Calculated properties

We ran PET-OMAD-S (machine-learned potential) on V₂MoS₆ in No. 136 (under an applied pressure of 5 GPa) and found that its mean atomic volume is 16 A^3/atom.
When Si₂C₃ in No. 119 (uniaxial strain ∥ [001]: -1.2%) is calculated with CHGNet 0.3.0 (machine-learned potential), the mean atomic volume is 9 A^3/atom.
When Ge₅C₃ in No. 215 is calculated with GFN1-xTB (tight binding), the mean atomic volume is 15 A^3/atom.
We ran DFT (LDA) on InBP₂ in No. 187 and found that its mean atomic volume is 22 A^3/atom.
When FeNiSn2 in P6/mmm (at 3 GPa) is calculated with DFT (PBEsol), the mean atomic volume is 17 A^3/atom.
We ran GFN1-xTB (tight binding) on Hf₂Ti₅N₇ in No. 12 (ordered C2/m structure with 52% unlike-atom pairs) and found that its mean atomic volume is 9 A^3/atom.
We ran DFT (PBEsol) on Ni₂Au₂In₃Sn₃ in No. 156 (ε_biax = -0.8% in the (101̄0) plane) and found that its mean atomic volume is 20 A^3/atom.
When CSiGe₂ in No. 160 is calculated with DFT (PBE), the mean atomic volume is 17 A^3/atom.
We ran DFT (PBE) on Ag₂GeO₂ in No. 15 and found that its mean atomic volume is 17 A^3/atom.
When Sr₂TiRuO₆ in No. 123 (ε_biax = -0.75% in the (001) plane) is calculated with SevenNet-0 (machine-learned potential), the mean atomic volume is 12 A^3/atom.
When CsMgI3 in P63/mmc is calculated with PET-OMat-S (machine-learned potential), the mean atomic volume is 44 A^3/atom.
We ran DFT (LDA) on NiVSe₄ in No. 65 (under an applied pressure of 5 GPa) and found that its mean atomic volume is 18 A^3/atom.
When ordered Hf₀.₂₅Ti₀.₇₅N in No. 123 is calculated with DFT (PBE), the mean atomic volume is 10 A^3/atom.
When ScPO₄ in No. 82 (ε_biax = +2.4% in the (001) plane) is calculated with PET-OMAD-S (machine-learned potential), the mean atomic volume is 22 A^3/atom. In the lab, unstrained ScPO4 (I41/amd) shows a volume of 10.50 Å³/atom (diffraction).
When LaCuPCl in No. 160 is calculated with PET-MAD-S 1.6 (machine-learned potential), the mean atomic volume is 32 A^3/atom.
When hexagonal La2O3 in P-3m1 (+1% uniaxial strain along [1-100]) is calculated with DFT (PBE), the mean atomic volume is 17 A^3/atom. As measured, unstrained La2O3 (Ia-3) has a volume of 18.62 Å³/atom (diffraction).
We ran WC on ReO3-type WO₃ (uniaxial strain ∥ [001]: +0.8%) and found that its mean atomic volume is 14 A^3/atom. When unstrained WO3 (P21/c) is measured, the volume is 13.24 Å³/atom (diffraction).
We ran PBE+D3(BJ) on ordered WSe₁.₇₅Te₀.₂₅ in No. 6 (ε_biax = -0.8% in the (001) plane) and found that its mean atomic volume is 20 A^3/atom.
When NaAu₂N in No. 123 is calculated with DFT (PBEsol), the mean atomic volume is 21 A^3/atom.
We ran DFT (PBE) on cubic Na3PSe4 in I-43m and found that its mean atomic volume is 25 A^3/atom.
We ran PBE+D3(BJ) on HfS₃ in No. 11 (ε_biax = +1.5% in the (001) plane) and found that its mean atomic volume is 20 A^3/atom.
When HfZrAl₃C₄ in No. 187 is calculated with PET-OMat-S (machine-learned potential), the mean atomic volume is 12 A^3/atom.
When MoSi2-type Au₂Al is calculated with AM05, the mean atomic volume is 16 A^3/atom.
When ordered Ge₀.₂Si₀.₈ in No. 160 (uniaxial strain ∥ [112̄0]: -0.75%) is calculated with DFT (PBEsol), the mean atomic volume is 20 A^3/atom.
When antiperovskite Ni₃CdN is calculated with DFT (r2SCAN), the mean atomic volume is 11 A^3/atom. In experiments on Ni3CdN (Pm-3m), the volume is 11.40 Å³/atom (diffraction).
We ran DFT (PBEsol) on Ba₂LaTaO₆ in No. 148 (ε_biax = -1% in the (0001) plane) and found that its mean atomic volume is 16 A^3/atom.
When D022 VPt₃ in No. 139 (uniaxial strain ∥ [110]: -3%) is calculated with DFT (PBEsol), the mean atomic volume is 14 A^3/atom. In experiments on unstrained VPt3 (I4/mmm), the volume is 14.36 Å³/atom (diffraction).
We ran rev-vdW-DF2 on PbSe in No. 139 and found that its mean atomic volume is 29 A^3/atom. When PbSe (Fm-3m) is measured, the volume is 28.45 Å³/atom (120 K, diffraction).
We ran DFT (PBEsol) on Hf₂ZrNbO₈ in No. 25 (ε_biax = +1% in the (001) plane) and found that its mean atomic volume is 11 A^3/atom.
We ran DFT (PBE) on Mg₂TiGeO₆ in No. 146 (ε_biax = -1.6% in the (0001) plane) and found that its mean atomic volume is 10 A^3/atom.
When AlNbO₄ in No. 14 is calculated with DFT (PBEsol), the mean atomic volume is 9 A^3/atom.
We ran PBEsol+D3 on In₆N₅P in No. 8 and found that its mean atomic volume is 17 A^3/atom.